Calculated properties

## CaNiO3Pt3S5 in Cm
BLYP results
remark: not the ground state
largest spin moment on one atom: 1.251 μB

## ScTi2FeO6 in R3
MS0 results
largest spin moment on one atom: 3.632 μB

## InNNd2O3 in I4mm
HSE06 results
largest spin moment on one atom: 2.844 μB

## C14H16Cu2N8S4 in P-1, at 1.5 GPa
HLE16 results
largest spin moment on one atom: 0.330 μB

## Ba2SrFe3O9 in P-3m1, +0.75% shear strain between [11-20] and [1-100]
HISS results
largest spin moment on one atom: 3.855 μB

## Cl2CrH4O2 in C2/m, spins up-up-down
PBE0 results
largest spin moment on one atom: 3.697 μB
energy relative to the parallel start: -7.074 meV per Cr atom

## CrRaS2 in P4/nmm, +4.5% biaxial strain in the (001) plane, other dimensions held
HSE06 results
largest spin moment on one atom: 3.480 μB

## Br3Np in P63/m
HSE03 results
largest spin moment on one atom: 3.971 μB

## La2LiO6Ru in P21/c, +2% uniaxial strain along [100]
AM05 results
largest spin moment on one atom: 1.816 μB
experimental value: unstrained La2LiO6Ru (P21/c): ordered moment 2.2 μB (for Ru, give or take 0.2, by neutron diffraction)

## AsHf6MnP in P-6, spins alternating (0001) planes
optPBE-vdW results
remark: doubtful
largest spin moment on one atom: 0.000 μB

## ClNU in P4/nmm
rVV10+SOC results
largest spin moment on one atom: 1.652 μB
largest orbital moment on one atom, in size: 1.826 μB

## Br3Eu in Cmcm
HSE06+D3(BJ) results
largest spin moment on one atom: 6.009 μB

## Pb2FeNbO6 in Fm-3m, +2.4% uniaxial strain along [110], other dimensions held
MVS results
remark: not the ground state
largest spin moment on one atom: 4.159 μB
experimental value: unstrained PbFe0.5Nb0.5O3 (alloy, rhombohedral perovskite, R3): ordered moment 0.8 μB (polycrystal, for Fe, 77 K, neutron diffraction)

## Cl6GeMn2 in C2/m, spins 90° spiral
rVV10 results
largest spin moment on one atom: 4.340 μB
energy relative to the parallel start: -14.46 meV per Mn atom

## AsLiMn in P4/nmm, +1% biaxial strain in the (100) plane
rSCAN results
largest spin moment on one atom: 3.911 μB
experimental value: AsLiMn (P4/nmm): ordered moment 3.72 μB (for Mn, at 1.6 K, by neutron diffraction, on a powder)

## GdKTe2 in R-3m, +0.5% uniaxial strain along [1-100]
r2SCAN results
largest spin moment on one atom: 6.783 μB

## FeBi2PbO6 in R3, R3 order with 29% unlike pairs
PBEsol results
largest spin moment on one atom: 1.650 μB

## ZrTiMoO6 in Cm
rMS-RPBEl results
largest spin moment on one atom: 1.600 μB

## CsErS2 in R-3m
PBEsol results
largest spin moment on one atom: 2.780 μB

## CuTa2O6 in P-421m
r2SCAN results
largest spin moment on one atom: 0.719 μB
energy relative to the P42/mnm order: 0.371 meV/atom

## AgF6NaV in F-43m
SCAN results
largest spin moment on one atom: 1.010 μB

## In3Np in Pm-3m
TASK results
largest spin moment on one atom: 4.336 μB
experimental value: ordered moment 1.5 μB (for Np, 4 K, Mössbauer spectroscopy)

## La2MnZnAs2S2 in P-4m2, +1% biaxial strain in the (100) plane
PBEsol results
largest spin moment on one atom: 3.662 μB
energy relative to the unstrained cell: 0.825 meV/atom
mean in-plane stress, positive in tension: 0.718 GPa

## AlFe2Hf in Fm-3m, +2% uniaxial strain along [110], other dimensions held
HSE06 results
largest spin moment on one atom: 0.747 μB

## F6SrV in R-3m, spins alternating (0001) planes
HSE06 results
largest spin moment on one atom: 0.957 μB

## AgNi2S4V in P-42m, -1% biaxial strain in the (001) plane
HSE06 results
largest spin moment on one atom: 0.905 μB

## Al2MnO6Ti in R3, +1% biaxial strain in the (0001) plane
r²SCAN+rVV10 results
remark: not the ground state
largest spin moment on one atom: 4.227 μB
energy relative to the unstrained cell: 2.917 meV/atom
mean in-plane stress, positive in tension: 4.904 GPa

## BaNiO5Yb2 in Immm, +1.5% uniaxial strain along [001], other dimensions held
HLE17 results
remark: 4f moments left out
largest spin moment on one atom: 1.575 μB

## Cd4CuO5 in I4/m
HSE06 results
largest spin moment on one atom: 0.742 μB

## monoclinic FeNbO4 in P2/c, +1% biaxial strain in the (001) plane
r2SCAN results
largest spin moment on one atom: 4.127 μB
energy relative to the unstrained cell: 1.906 meV/atom
mean in-plane stress, positive in tension: 3.099 GPa

## FeMnSi in Cm
v2-sregTM results
largest spin moment on one atom: 2.063 μB

## BaVF6 in R-3
HSE06 results
largest spin moment on one atom: 0.955 μB